Calculated properties

compound & symmetry & system & functional & remark & mean atomic volume [Å^3/atom] & measured \\
\hline
rhombohedral BaTiO3 & - & - & OFR2 & - & 12.7 & volume 12.85 Å³/atom (diffraction) \\
TiV3NiZn & I4/mmm & - & PBEsol & - & 13.0 & - \\
CaTiIrIn & F-43m & - & PET-OMat-S (machine-learned potential) & - & 18.6 & - \\
BaSrCa2P2O & I4mm & - & r2SCAN & - & 24.7 & - \\
Ni2B & I4/mcm & at 8 GPa & r2SCAN+SOC & - & 8.3 & Ni2B (I4/mcm) at ambient pressure: volume 8.82 Å³/atom (diffraction) \\
NaCl-type YAs & - & - & MS-PBEl & - & 24.9 & volume 24.21 Å³/atom (diffraction) \\
ZnO2 & Pa-3 & +3% biaxial strain in the (001) plane & LDA+U & - & 8.8 & - \\
Ca2ScN3 & Immm & - & MS1 & - & 14.0 & - \\
LuCoPO & P4/nmm & - & r2SCAN+rVV10 & - & 13.6 & - \\
ilmenite CdSnO3 & R-3 & - & r2SCAN & - & 13.0 & - \\
VPd7 & Fm-3m & - & HSE06 & - & 15.0 & - \\
InSe & Pnnm & - & r2SCAN50 & - & 27.4 & - \\
K2YBiS4 & P2/m & +0.75% uniaxial strain along [100] & r2SCAN+D3(BJ) & - & 26.2 & - \\
Mg6La4CuAg & Fmm2 & - & r2SCAN & - & 26.6 & - \\
K4ZnSb2 & R-3m & -2% biaxial strain in the (10-10) plane & PET-OMAD-S+D3(BJ) (machine-learned potential) & - & 37.4 & - \\
MnCo2Al4 & R-3m & - & r2SCAN+rVV10 & not the ground state & 13.2 & - \\